{"formula": "Zn2HgTe3", "sg": "P1", "case": "uniaxial strain ε = +2.4% along [001]", "xc": "r²SCAN", "unit cell dimension a [angstrom]": 4.347, "lattice constant b [angstrom]": 7.649, "unit-cell edge length c [angstrom]": 11.05, "mass per unit volume [g/cm^3]": 7.063, "mean nearest-neighbour distance [angstrom]": 2.692, "shortest center-to-vertex distance in the Hg coordination polyhedron [angstrom]": 2.770}
{"formula": "α-Bi2SeO5", "case": "(010) in-plane biaxial strain of +4.5%", "xc": "r²SCAN+D3(BJ)", "average volume per atom [A^3/atom]": 17, "experiment": "unstrained Bi2SeO5 (Aem2): volume = 15.91 Å³/atom (293 K, diffraction)"}